Simulation summary

[LDA] Ga2TeS4 (space group C2/m) (remark: doubtful: the cell and its end members may not have kept one structure): ΔE_mix vs. C2/m Ga2Te5 and C2/m Ga2S5 = -95.24 meV atom⁻¹
[GGA-PBEsol] Ba2AgSi (space group R3m): formation energy from the elements = -0.33 eV/atom
[optPBE-vdW] Ag2ZnIn2S5 (space group Cm), (010) facet, film thickness 6.0 Å (remark: doubtful: the gap is so narrow that the bands may be crossed or inverted): theoretical energy gap = 0.10 eV
[PET-OMAD-S+D3(BJ) (machine-learned potential)] HfSnS4 (space group Pmc21): lowest ω_opt(Γ) (< 0 if imaginary) = 29.93 cm^-1
[r²SCAN] ScAlGe (space group C2/m), (100) facet, film thickness 12.3 Å: mean nearest-neighbour distance = 2.651 Å, film thickness (nucleus to nucleus) = 10.74 Å, shortest interatomic contact = 2.558 Å
[PET-OMAD-S (machine-learned potential)] YAgIn5 (space group P4/mmm): compression modulus = 58 GPa
[r²SCAN] Zn2Al3 (space group P-3m1): mean density of states in a window of roughly ±0.4 eV centred on EF = 0.340 states/eV per atom
[SevenNet-l3i5 (machine-learned potential)] MnWB4 (space group P21/m): formation energy from the elements = -0.37 eV/atom
[GGA-PBEsol] aluminum tetraoxycarbide (space group Cmc21): average volume per atom = 12.5 Å3/atom; vs experimental value: volume = 12.46 Å³/atom (diffraction)
[r²SCAN] K2Ni4TeSe3 (space group Amm2): formation energy from the elements = -0.56 eV/atom
[r²SCAN+SOC] L12 Pt3In, As_In defect, on 1 of 8 sublattice sites: energy of substitution = 1.56 eV
[TM] BeCu (space group Pm-3m), (110) facet, film thickness 9.4 Å: E_surf = 2.31 J/m²
[SevenNet-0 (machine-learned potential)] Ruddlesden-Popper Sr3Fe2O6 (space group I4/mmm), (101) surface, 11.2 Å film (remark: not the ground state): E_surf = 0.71 J/m²
[GGA-PBEsol] Co5Al4Ge (space group P4/mmm), Ni substituting for Co (site 2 of 3), 1 in 20: cell parameter a = 2.836 Å, c lattice constant = 14.16 Å, average nearest-neighbor distance at the 8-coordinate dopant site = 2.462 Å, per-atom volume change ΔV/V0 = 0.276 %
[EAM (force field)] FeCo2Ni4 (space group R3m), (11-20) surface, 4.9 Å film: E_surf = 2.07 J/m²
[r²SCAN] Y4AuCu2Zn (space group R-3m), Li substituting for Au, 1 in 4: mean density of states in a window of roughly ±0.4 eV centred on EF = 0.667 states/eV per atom
[HSE06] V2Mo, film, in (110) orientation,, thickness: approx. 11 Å: workfunction = 4.86 eV
[optPBE-vdW] PdNi2Sn (space group P4/mmm), Zn_Pd defect, on 1 of 8 sublattice sites (remark: doubtful: it includes the strain energy of another functional's geometry): energy of substitution = 0.29 eV
[GGA-PBEsol] americium oxychloride (space group P4/nmm), I_Cl defect, on 1 of 8 sublattice sites: net magnetic moment of the simulation cell (spin only) = 48 Bohr magnetons, largest single-site spin moment (m_max) = 5.366 Bohr magnetons
[r²SCAN] CaZnSe2 (space group Cmmm): me* = 0.23 m_0
[HSE06] La4CoCl5 (space group C2/m): formation energy from the elements = -1.80 eV/atom
[HSE06] CoPt2Ni3 (space group Cm), (010) facet, film thickness 6.6 Å: mean density of states in a window of roughly ±0.2 eV centred on EF = 0.236 states/eV per atom, largest single-site spin moment (m_max) = 2.326 Bohr magnetons
[r²SCAN] Cs3CdCl5 (space group I4/mcm), V_Cd× defect, supercell of 36 atoms: mean radial shift ⟨Δr⟩ of the defect's first neighbours (negative if inward) = -0.419 Å, max. displacement of host atoms = 1.010 Å
[DD-RSH-CAM] Ga5AlAs4Sb2 (space group Pmm2), P_Sb defect (next to 2 Al and 2 Ga), x_P = 25% (remark: doubtful: the k-mesh, or the interpolation on it, may be too coarse): theoretical largest energy gap near the Fermi level = 1.177 eV, theoretical HOMO-LUMO energy gap ΔEHL = 1.177 eV
[LDA+SOC] Sc3Zr, film, in (0001) orientation,, thickness: approx. 8 Å: workfunction = 3.96 eV
[r²SCAN] UIr2Si2 (space group P4/nmm), (100) facet, film thickness 8.1 Å (remark: not the ground state; doubtful): workfunction = 4.24 eV
[SCAN+rVV10] Hf3Si (space group I4/mmm), (100) surface, 6.2 Å film: mean density of states in a window of roughly ±0.2 eV centred on EF = 1.169 states/eV per atom
[GGA-PBEsol] TiCu7Al5 (space group C2), V_Al× defect (next to 6 Al, 7 Cu and 1 Ti), vs. pure elements, 26 atoms/cell: ΔEf = 2.23 eV
[GGA-PBEsol] RuGaF6 (space group R-3), neutral Ga-on-Ru antisite, 32-atom cell: theoretical largest energy gap near the Fermi level = 1.008 eV, theoretical HOMO-LUMO energy gap ΔEHL = 0.111 eV
[rMS-RPBEl] Ta6Cr5Mn (space group Immm), (001) facet, film thickness 13.0 Å: workfunction = 4.53 eV
[r²SCAN] Ru7Co (space group P-6m2): compression modulus = 313 GPa
[HSE06+D3(BJ)] Hf2VS3Se3 (space group P1), Vac_Se× defect (site 2 of 3), supercell of 36 atoms: mean density of states in a window of roughly ±0.4 eV centred on EF = 0.015 states/eV per atom, net magnetic moment of the simulation cell (spin only) = 6 Bohr magnetons, largest single-site spin moment (m_max) = 1.864 Bohr magnetons